{"compound": "TiNbCN", "space_group": "#123", "method": "PET-MAD-S 1.6 (machine-learned potential)", "lowest optical phonon at the zone centre (negative if imaginary) [cm⁻¹]": 184.0}
{"compound": "VCl3", "system": "two-dimensional structure", "method": "DFT-LDA", "magnetic moment [μB/atom]": 0.50}
{"compound": "CdS", "space_group": "#186", "system": "cell parameters taken from CdSe", "method": "GGA-PBEsol", "remark": "without LO-TO splitting", "highest zone-center phonon [cm-1]": 246, "measured": "CdS (F-43m): highest zone-centre phonon = 246 cm⁻¹ (film, 4.1 nm, 100 K, in situ resonant Raman)"}
{"compound": "rock-salt PbTe", "space_group": "Fm-3m", "method": "SevenNet-0 (machine-learned potential)", "longitudinal speed of sound in a polycrystal [km/s]": 2.902, "transverse speed of sound in a polycrystal [km/s]": 1.651, "elastic Debye temperature [K]": 166.4, "measured": "longitudinal speed of sound = 2910 m/s (300 K, ultrasonic pulse-echo), transverse speed of sound = 1.6 km/s (NaCl type), Debye temperature = 125 K (cubic, single crystal)"}